Simulation summary

According to G0W0@r²SCAN (with r²SCAN's spin-orbit coupling added), HgTaF6 (mercury tantalum fluoride) (space group P-1) has a calculated spin-orbit-corrected G0W0 minimum direct gap of 6.61 eV and a calculated E_g,dir − E_g (G0W0+SOC) of 0.07 eV.
At the DFT (r2SCAN) level, the Mg-Nb-Fe compound MgNb3Fe8 (space group P3m1) shows a formation energy from the elements of 0.0 eV per atom.
According to r²SCAN+DMFT at 600 K with a fixed double counting, paramagnetic, LiMn2Ga (space group Fm-3m) (double counting: fixed, bands: r2scan, kelvin: 600) has a DMFT-calculated electronic gap of the paramagnet of 0.0 eV, a largest long-lived local moment along one axis in paramagnetic DMFT of 3.42 Bohr magnetons and a largest equal-time local moment ⟨m_z²⟩^(1/2) from dynamical mean-field theory (DMFT) of 3.59 Bohr magnetons.
At the r²SCAN+U level, Cs2U2O7 (caesium diuranate) (space group C2/m) shows a density ρ of 6.48 g/cm³ and an energy above the convex hull of competing phases of 0 meV atom⁻¹.
At the r²SCAN+U level, Cu2ZnMn(AsO4)2 (space group P1) shows a density ρ of 4.54 g/cm³ and an energy above the convex hull of competing phases of 75 meV atom⁻¹.
At the DFT (r2SCAN) level, a (11-20)-oriented surface of Mn-Al compound Mn3Al (space group P6_3/mmc) shows a surface energy per unit area of 1.8 J m-2.
According to DFT (r2SCAN), a (111)-oriented surface of Co3Ni24Ge5 (cobalt nickel germanide) (space group Pm-3m) has a surface energy per unit area of 1.9 J m-2.
According to DFT (r2SCAN), WMo3N6 (space group Cm) has a formation energy from the elements of -0.6 eV per atom.
At the r²SCAN+rVV10 level, CoIn2Te4 (cobalt indium telluride) (space group P3m1) (remark: the magnetic order is undecided) shows a total magnetic moment per atom of 0.0 μ_B/atom.
At the DFT (r2SCAN) level, Al4GeC2 (space group P6_3/mmc) shows a formation energy from the elements of 0.0 eV per atom.
According to r²SCAN+rVV10, YInHfTe5 (yttrium indium hafnium telluride) (space group P31m) has a formation energy from the elements of -1.0 eV per atom.
At the r²SCAN+U level, MnAlF7 (manganese aluminum fluoride) (space group Pmmn) shows a total magnetic moment per atom of 0.0 μ_B/atom.
According to DFT (r2SCAN), Hf3FeCo2N (hafnium iron cobalt nitride) (space group P4mm) has a formation energy from the elements of -0.6 eV per atom.
At the DFT (r2SCAN) level, ZnGeO2 (space group Pc) shows a V/N of 15 Å^3/atom.
At the DFT (r2SCAN) level, SiPN3 (space group Cc) shows a density ρ of 2.99 g/cm³, an energy above the convex hull of competing phases of 8 meV atom⁻¹ and an atomisation energy per atom of 5.30 eV per atom.
According to DFT (r2SCAN), a (100)-oriented surface of ScMoO4F (space group C2/c) has a surface energy per unit area of 0.6 J m-2.
At the r²SCAN+U fit to orders, Monte Carlo level, K9Co7O16 (potassium cobalt oxide) (space group P2) (transition: Curie) shows a Curie temperature from energy mapping of 473 K.
At the a test of r²SCAN's magnetic order (no splitting calculated) level, RuO(PO4) (space group C2/c) (remark: not an altermagnet) shows a mean AM spin splitting at the HSE06 level of 0.000 eV.
When SiSe2 (Ibam) is measured, the volume is 28.28 Å³/atom (diffraction). According to r²SCAN+rVV10, SiSe2 (silicon(IV) selenide) (space group P4_2/nmc) (no spin) has a V/N of 24 Å^3/atom.
According to DFT (r2SCAN), Co3Ni3Cu (space group P4/nmm) has a formation energy from the elements of 0.0 eV per atom.
According to DFT (r2SCAN), the (10-11) surface of MnNi3Al4 (space group R-3m) has a surface energy per unit area of 1.7 J m-2.
According to r²SCAN+rVV10, LaCo2As3 (lanthanum cobalt arsenide) (space group P-1) has a formation energy from the elements of -0.7 eV per atom.
As measured, La2FeS4 (monoclinic superstructure) has a density of 4.98 g/cm³ (X-ray density, X-ray diffraction). At the r²SCAN+rVV10 level, La2FeS4 (lanthanum iron sulfide) (space group P2_1/c) shows a density ρ of 4.61 g/cm³ and an atomisation energy per atom of 5.57 eV per atom.
At the r²SCAN+U level, FeB3O6 (space group P63/mmc) shows a V/N of 13 Å^3/atom.
According to r²SCAN+rVV10, PaSb (protactinium antimonide) (space group R-3m) has a highest magnetic moment on any atom of 1.12 Bohr magnetons, a saturation magnetic polarisation J_s of 0.00 T and an unsigned degree of spin polarisation at E_F of 0.00 %.
According to DFT (r2SCAN), a (010)-oriented surface of ordered Ta0.5Nb0.5O2 (space group Pc) has an ionization potential of 5.0 eV.
According to DFT (r2SCAN), Co3PdCu4 (space group P4/mmm) (remark: the magnetic order is undecided) has a highest magnetic moment on any atom of 1.98 Bohr magnetons, a saturation magnetic polarisation J_s of 0.69 T, an unsigned degree of spin polarisation at E_F of 40 % and an energy of the lowest non-ferromagnetic order relative to the ferromagnetic state of 1 meV per magnetic atom.
Experiment gives MgCN2 (R-3m) a formation enthalpy of -60.3 kcal/mol (298 K). According to DFT (r2SCAN), MgCN2 (magnesium carbodiimide) (space group R-3m) has a formation energy from the elements of -0.8 eV per atom.
According to DFT (r2SCAN), the Sr-Co-Pd compound SrCoPd (space group P2_1/m) (remark: the magnetic order is undecided) has a highest magnetic moment on any atom of 2.04 Bohr magnetons, a saturation magnetic polarisation J_s of 0.33 T, an unsigned degree of spin polarisation at E_F of 48 % and an energy of the lowest non-ferromagnetic order relative to the ferromagnetic state of 0.0 meV per magnetic atom.
According to DFT (r2SCAN), BaSr5TiRu3TaO18 (space group R3) has a total magnetic moment per atom of 0.0 μ_B/atom.
According to DFT (r2SCAN), NaCoTaS3 (space group P3m1) has a rigidity modulus of 47 GPa and a modulus of elasticity in tension of 118 GPa.
According to r²SCAN+U, La2TbTiO6 (lanthanum terbium titanium oxide) (space group Pmn2_1) (remark: 4f moments left out) has a highest magnetic moment on any atom of 0.66 Bohr magnetons, a saturation magnetic polarisation J_s of 0.00 T and an energy of the lowest non-ferromagnetic order relative to the ferromagnetic state of -20 meV per magnetic atom.